DFT results

Formula	Symmetry	Functional	Volume [Å³ per atom]	expt.
CaSn3O(PO4)3	P21/m	r2SCAN meta-GGA	14.0	-
SbU	R-3m	r²SCAN+rVV10	31.0	SbU (Fm-3m): volume = 29.66 Å³/atom (diffraction)
Cu<sub>3</sub>FK<sub>2</sub>O<sub>12</sub>P<sub>3</sub>Zn	P2<sub>1</sub>/m	r2SCAN meta-GGA	12.6	volume = 12.63 Å³/atom (293 K, diffraction)
Rb<sub>3</sub>Te<sub>4</sub>U	P2/c	r²SCAN+rVV10	42.1	-
B<sub>4</sub>TbV	Pbam	r2SCAN meta-GGA	10.1	-
Br<sub>6</sub>Cs<sub>2</sub>Pb	Fm-3m	r²SCAN+rVV10	35.6	-
Tb₂ErIn₃Te₆	No. 12	r²SCAN+rVV10	33.1	-
NaO<sub>3</sub>Ta	Cmcm	r2SCAN meta-GGA	11.8	NaO3Ta (Pnma): volume = 12.54 Å³/atom (diffraction)
Al<sub>5</sub>CrHf	P4/mmm	r2SCAN meta-GGA	17.0	-
Sr2YCu2MnO7	Ima2	r²SCAN+U	12.9	-
O<sub>13</sub>Pb<sub>4</sub>TeTi<sub>3</sub>	R3m	r2SCAN meta-GGA	13.2	-
LaLiMg<sub>11</sub>	C2/m	r2SCAN meta-GGA	23.8	-
AuLaNi	P2<sub>1</sub>/c	r2SCAN meta-GGA	20.6	-
La<sub>8</sub>S	P-62m	r2SCAN meta-GGA	35.0	-
K<sub>3</sub>MnN<sub>3</sub>	C2/m	r2SCAN meta-GGA	17.6	-
Pd12In3Sb	P4/mmm	r2SCAN meta-GGA	16.0	-